Q: What does HSE06@PBE give for In2GaAl3N6 (Cm) (-1.5% biaxial strain in the (001) plane)?
A: The calculated minimum vertical band gap is 2.927 eV.

Q: What does DFT-PBEsol give for KLaO$_6$Sn$_2$ (P4/mmm)?
A: The calculated minimum vertical band gap is 2.124 eV.

Task: estimate the LAK result for Zn5HgS6 (P3m1).
Answer: calculated minimum vertical band gap 1.899 eV

Task: estimate the r2SCAN0 result for magnesium fluoride (MgF$_2$) (P3$_1$21).
Answer: calculated minimum vertical band gap 9.859 eV
Experiment gives MgF2 (P42/mnm) an optical gap of 11.8 eV (single crystal).

Task: estimate the PBEsol+D3(BJ) result for zinc metasilicate (ZnSiO$_3$) (R32).
Answer: calculated minimum vertical band gap 3.548 eV

Q: What does GW (G₀W₀@PBE) give for cubic sodium antimonide (Fm$\bar{3}$m)?
A: The calculated minimum vertical band gap is 1.109 eV.
As measured, Na3Sb (hexagonal, P63/mmc) has a band gap of 1.1 eV (n-type photocathode).

Task: estimate the PBE0@PBE result for AlB7N6P2 (Cm) (at 3 GPa).
Answer: calculated minimum vertical band gap 2.401 eV

Q: What does GW (G₀W₀@PBE) give for KNbO3 (Amm2)?
A: The calculated minimum vertical band gap is 4.492 eV.

Task: estimate the GW (G₀W₀@LDA) result for rock-salt potassium iodide (under 4.5 GPa).
Answer: calculated minimum vertical band gap 6.437 eV
In experiments on KI (Fm-3m) at ambient pressure, the band gap is 6.3 eV.

Task: estimate the HSE06@PBE result for zinc-blende gallium nitride.
Answer: calculated minimum vertical band gap 3.030 eV
Measurements on it find a band gap of 3.3 eV (cubic).

Q: What does GW (G₀W₀@PBE) give for trigonal ordered AlTe₀.₅Se₀.₂₅S₀.₂₅ (P3m1, No. 156) (cell parameters taken from Ga₄Te₂SeS)?
A: The calculated minimum vertical band gap is 1.694 eV.

Task: estimate the DFT-r2SCAN result for Al$_3$GaO$_6$ (R3).
Answer: calculated minimum vertical band gap 5.393 eV
When Al3GaO6 (alloy, R-3c) is measured, the band gap is 7.88 eV (film, XPS energy-loss onset).

Task: estimate the GW (G₀W₀@PBE) result for PbFCl-type BrFSr.
Answer: calculated minimum vertical band gap 7.691 eV

Q: What does DFT-PBEsol give for a 2D slab of Al$_6$SSe$_5$?
A: The calculated minimum vertical band gap is 1.986 eV.

Task: estimate the DFT-HSE06 result for Cd$_4$S$_3$Te (P$\bar{4}$3m) (+1.6% axial strain in the [111] direction).
Answer: calculated minimum vertical band gap 1.394 eV

Task: estimate the HSE06@PBE result for Cd$_2$Pb$_8$S$_5$Te$_5$ (Cm) (+1% axial strain in the [100] direction).
Answer: calculated minimum vertical band gap 1.363 eV